Calculated properties

- ordered Sn0.5Ge0.5Bi2Te4, atomically thin sheet, +3.6% biaxial strain in its plane: revTPSS electron effective mass 0.10 m_e
- wurtzite cadmium monoxide: LDA atomic volume 15.8 Å³ per atom; vs observed: CdO (Fm-3m): volume = 12.94 Å³/atom (diffraction)
- Lu2Si2O7 (space group P21/m): r²SCAN (remark: without LO-TO splitting) highest-frequency Γ mode without LO–TO splitting 1059 cm⁻¹
- L12 YPt3: r²SCAN lowest ω_opt(Γ) (< 0 if imaginary) 118.4 cm⁻¹
- ordered Sn0.25Si0.25Ge0.5 (space group Cm): GFN1-xTB (tight binding) atomic volume 25.4 Å³ per atom
- ordered Hg0.5Zn0.5S0.875Se0.125 (space group P3m1): PW91 (remark: doubtful: the gap is so narrow that the bands may be crossed or inverted) calculated direct gap Eg,dir 0.113 eV
- TaNbCN (space group R3m): LDA (remark: doubtful: it includes the strain energy of another functional's geometry) structural energy difference relative to the Pm form -25.88 meV/atom
- Ba2BiTaO6 (space group P4/mmm): MS2 (remark: doubtful: it includes the strain energy of another functional's geometry) formation energy per atom -2.54 eV per atom
- ordered W0.5Mo0.5Te2 (space group P-6m2), +3% biaxial strain in the (0001) plane: GLLB-SC calculated Eg 0.74 eV
- cubic germanium(II) selenide: GGA-PBE Voigt–Reuss–Hill shear modulus 45.20 GPa, Hill Young's modulus EH 107.6 GPa, elastic tensor component C11 158.3 GPa, elastic tensor component C12 7.75 GPa, elastic tensor component C44 31.70 GPa, polycrystalline Poisson's ratio ν (Hill average) 0.191
- Si4Ge3C (space group P-43m): LDA a-axis lattice constant 5.195 angstrom, ρ_calc 4.054 g/cc, average distance from each atom to its closest neighbor 2.127 angstrom
- MgLu (space group Pm-3m), on the lattice of MgLa: r²SCAN calculated Eg 0.00 eV
- Sn2CGe (space group P3m1): LDA mean density of states in a window of roughly ±0.2 eV centred on EF 0.161 states/eV per atom, Fermi-surface average of vF 4.077 10⁵ m/s, Voigt–Reuss–Hill shear modulus 42.11 GPa, Hill Young's modulus EH 107.6 GPa, elastic tensor component C11 129.2 GPa, elastic tensor component C12 55.26 GPa
- SbFeO2F2 (space group C2/c), +2% biaxial strain in the (100) plane, other dimensions held: GGA-PBEsol magnetization M 0.00 μB/atom
- CsCl-type CsBr (space group Pm-3m): GW (G0W0 from PBE) calculated direct gap Eg,dir 6.502 eV; vs observed: band gap = 7.18 eV
- ordered Ge0.5Si0.5O2 (space group F-43m), on the lattice of SnSiO4: r²SCAN electron effective mass 0.39 m_e
- CoFe2 (space group Fmmm), -1% biaxial strain in the (001) plane: MACE-MPA-0 (machine-learned potential) E_strained − E_unstrained 2.976 meV/atom, average in-plane stress (tensile positive) -4.136 GPa
- zincblende copper monochloride, +1.5% biaxial strain in the (110) plane, other dimensions held: GGA-PBE average distance from each atom to its closest neighbor 2.370 angstrom, shortest center-to-vertex distance in the Cu coordination polyhedron 2.370 angstrom, longest center-to-vertex distance in the Cu coordination polyhedron 2.376 angstrom
- Sn4GeSi7 (space group Cm): r²SCAN mean density of states in a window of roughly ±0.4 eV centred on EF 0.104 states/eV per atom
- ordered Sc0.75In0.25N (space group R-3m): GGA-PBEsol atomic volume 11.5 Å³ per atom
- paraelectric lithium metaniobate, at 4 GPa: GGA-PBE atomic volume 10.7 Å³ per atom; vs observed: LiNbO3 (R-3c) at ambient pressure: volume = 10.29 Å³/atom (diffraction)
- TaMo3S5Se3 (space group Pm), +1.5% uniaxial strain along [001], other dimensions held: optB88-vdW mean density of states in a window of roughly ±0.4 eV centred on EF 0.229 states/eV per atom, E_strained − E_unstrained 0.630 meV/atom, uniaxial stress (tension positive) 0.670 GPa
- pyrite-type ruthenium(IV) sulfide, at 3 GPa: PET-OMAD-S+D3(BJ) (machine-learned potential) lowest ω_opt(Γ) (< 0 if imaginary) 182.9 cm⁻¹
- Sr2TiSnO6 (space group I4/m), -0.8% uniaxial strain along [001]: rigid-ion Morse (force field) (remark: doubtful) atomic volume 12.7 Å³ per atom